r2SCAN+rVV10 predicts that trigonal Ba$_{6}$PdPt$_{2}$ in P-3m1, No. 164 has an ω$_{p}$,a of 2.47 eV, a plasma frequency for light polarized along b of 2.47 eV, a plasma frequency ω$_{p}$ along c of 2.15 eV and a largest principal value of the plasma frequency tensor of 2.47 eV.
r2SCAN+rVV10 predicts that monoclinic Ga$_{7}$AlSb$_{4}$As$_{4}$ in Pm, No. 6 has a formation energy from the elements of -0.32 eV atom⁻¹.
r²SCAN predicts that orthorhombic ScIrTe$_{3}$ in Pna2$_{1}$, No. 33 (nonmagnetic calculation) has a mass per unit volume of 8.26 g cm⁻³, a cohesion energy of 4.25 eV atom⁻¹ and a Fermi-level density of states of 0.031 per eV per atom.
r2SCAN+U with independent particles and r2SCAN+U's gap, where absorption reaches 1 per μm predicts that TiVO3 in Pna21 (remark: by direct transitions alone, 0.12 eV above the indirect gap) has an optical absorption edge taken at α = 1 μm⁻¹ of 0.98 eV.
HSE predicts that Rb2AlOHF5 in P2 has a theoretical minimum direct band gap of 7.22 eV.
r²SCAN gives the (0001) facet of rhombohedral Ba$_{2}$La$_{2}$TiNb$_{2}$O$_{12}$ in R-3, No. 148 a surface formation energy of 0.60 J/m².
r2SCAN+D4 gives rhombohedral Ga$_{4}$Ge$_{3}$SiSe$_{4}$ in R-3m, No. 166 a K$_{0}$ of 37 GPa.
In the lab, Al2O3 (R-3c) shows a thermal conductivity of 36.3 W/(m K) (in the basal plane, 295 K, beam-offset frequency-domain thermoreflectance) and a thermal conductivity of 38.9 W/(m K) (corundum, along c, 298 K). r²SCAN predicts that alpha-aluminium oxide in R-3c, No. 167 has a κ$_{ph}$,a (300 K, r2SCAN BTE) of 34.70 W m-1 K-1, a BTE-calculated b-direction phonon thermal conductivity κ$_{ph}$ at 300 K in r2SCAN of 34.70 W m-1 K-1, a c-axis κ$_{lat}$ at 300 K from first-principles Boltzmann transport (r²SCAN) of 38.24 W m-1 K-1, a phonon MFP at 50% of cumulative κ$_{L}$ at 300 K from the Boltzmann transport equation with r2SCAN of 49.8 nm, an isotopically pure average lattice thermal conductivity at 300 K (r2SCAN, BTE) of 35.94 W m-1 K-1 and a 4-phonon to total scattering rate ratio for heat-carrying modes (phonon BTE, r2SCAN, 300 K) of 3.1 %.
strained cells' levels (r2SCAN, without spin-orbit coupling) gives tetragonal CuGaCl$_{4}$ in P-42c, No. 112 (temperature: 300, bands: hse06, carriers: electrons, doping: 19) a deformation potential Ξ of the conduction band of 1.4 eV.
r2SCAN+D4 predicts that monoclinic C$_{8}$H$_{10}$BN in P2$_{1}$, No. 4 has a mass per unit volume of 1.14 g cm⁻³ and a ΔE vs. competing phases of 300 meV per atom.
GGA-PBEsol predicts that orthorhombic SmHfZr$_{4}$GeNbO$_{16}$ in P222$_{1}$, No. 17 (temperature: 300) has a κ$_{L}$ in the highest-conductivity direction (BTE, PBEsol, 300 K) of 1.92 W m-1 K-1, an average κ$_{L}$ at 300 K without isotope scattering (PBEsol, phonon BTE) of 1.48 W m-1 K-1, a 4ph share of the total scattering rate of heat-carrying phonons in a PBEsol phonon BTE calculation at 300 K of 12.2 %, a MFP above which phonons contribute half of κ$_{L}$ at 300 K from the Boltzmann transport equation with PBEsol of 2.6 nm, a lattice thermal conductivity along the a axis at 300 K from the Boltzmann transport equation with the PBEsol functional of 1.92 W m-1 K-1 and a b-axis lattice thermal conductivity κ$_{lat}$ at 300 K (PBEsol, phonon BTE) of 1.13 W m-1 K-1.
HSE gives BaSiO3 in C2/c (temperature: 300) a HSE06 lattice thermal conductivity along the most conductive direction at 300 K of 2.67 W m-1 K-1, an orientation-averaged phonon thermal conductivity at 300 K excluding phonon-isotope scattering (BTE with the HSE06 hybrid functional) of 2.21 W m-1 K-1, a HSE06-BTE ratio of four-phonon to total scattering for heat-conducting modes at T = 300 K of 5.7 %, a κ-weighted median phonon MFP (HSE06, BTE, 300 K) of 35.4 nm, a lattice contribution to the a-axis thermal conductivity at 300 K (HSE06 + BTE) of 2.03 W m-1 K-1 and a b-axis lattice thermal conductivity at 300 K (HSE06, phonon BTE) of 1.94 W m-1 K-1.
r2SCANh gives monoclinic SrCaTa$_{2}$Nb$_{2}$O$_{12}$ in P2$_{1}$, No. 4 a theoretical minimum direct band gap of 4.55 eV, a theoretical fundamental gap including spin–orbit effects of 4.54 eV, a mass per unit volume of 6.28 g cm⁻³ and a ΔE vs. competing phases of 9 meV per atom.
HSEsol gives tetragonal BaHfP$_{2}$ in I-42d, No. 122 a net spin moment of 0.00 Bohr magnetons per atom.
r²SCAN gives hexagonal VMoC$_{2}$ in P6$_{3}$/mmc, No. 194 a mass per unit volume of 7.39 g cm⁻³, a ΔE vs. competing phases of 93 meV per atom, a cohesion energy of 6.67 eV atom⁻¹ and a Fermi-level density of states of 0.42 per eV per atom.
r²SCAN predicts that anti-bixbyite Mg$_{3}$Sb$_{2}$ has a net spin moment of 0.00 Bohr magnetons per atom.